DFT results

At the DFT-HSE06 level, Cd6Te5Se (space group Cm) (+0.75% biaxial strain in the (010) plane) shows a longest Se–X distance (X = first-shell neighbor) of 2.731 Å and a strain perpendicular to the (010) plane of -0.696 %.
According to DSH, SnZrO4 (space group P21/c) has a calculated direct gap Eg,dir of 5.331 eV.
According to BEEF-vdW, RhTi5 (space group P4/mmm) has a D(E) averaged from about 0.2 eV below to about 0.2 eV above EF of 1.328 states/eV per atom.
According to DFT-HSE06, Zn4S2SeTe (space group P-4m2) has an electron effective mass of 0.17 m₀.
According to HSEsol, NiLa2Ge3 (space group Pmm2) has a D(E) averaged from about 0.2 eV below to about 0.2 eV above EF of 0.278 states/eV per atom.
According to DFT-r2SCAN, Al4InP4Sb (space group R3m) (+3% uniaxial strain along [11-20]) has a min. optical phonon freq. at Γ (imag. as negative) of 42.62 1/cm.
Experiment gives ZnMoO4 (P2/c) a = 4.698, b = 5.738, c = 4.896 Å (single crystal, 293 K, single-crystal X-ray diffraction, on the paper's own axes). Experiment gives unstrained ZnMoO4 (P-1) a density of 4.34 g/cm³. According to DFT-HSE06, ZnMoO4 (space group P2/c) (-1.5% biaxial strain in the (100) plane) has a unit-cell parameter a of 4.761 Å, a b lattice parameter of 5.700 Å, a cell length c of 4.780 Å, a calculated density of 5.769 g cm⁻³, a mean distance to the closest neighbouring atom of 1.834 Å and a distance from molybdenum to the closest atom in its first coordination shell of 1.756 Å.
According to HSE12+SOC, Ga5PAsSb3 (space group R3m) (remark: doubtful: the gap is so narrow that the bands may be crossed or inverted) has a calculated direct gap Eg,dir of 0.074 eV.
At the DFT-PBEsol level, AuNiIr4 (space group P4/mmm) shows a bulk elastic modulus of 296 GPa.
At the DFT-HSE06 level, Co4Ru2ScZrC2 (space group I4/mmm) shows a D(E) averaged from about 0.4 eV below to about 0.4 eV above EF of 0.257 states/eV per atom, a spin polarization near EF of 29.71 %, a maximum site-projected spin moment of 1.306 μB and an alloy formation enthalpy from the P4/mmm parent compounds ScRuCo2C and ZrRuCo2C of -50.08 meV atom⁻¹.
At the DFT-r2SCAN level, Al2Au2SSe3 (space group C2) shows a calculated density of 6.294 g cm⁻³, a mean distance to the closest neighbouring atom of 2.375 Å, a unit-cell parameter a of 11.94 Å, a b lattice parameter of 6.036 Å, a cell length c of 6.052 Å and an angle β between the conventional lattice vectors a and c of 119.9 °.
At the SevenNet-l3i5 (machine-learned potential) level, ZnSc2La (space group P4/mmm) shows a polycrystalline shear modulus in the Voigt-Reuss-Hill approximation of 19.44 GPa, a Young's modulus E in the Hill approximation of 51.13 GPa, an elastic constant C11 of 69.86 GPa, an elastic constant C12 of 27.11 GPa, an elastic constant C13 of 37.71 GPa and an elastic constant C33 of 71.95 GPa.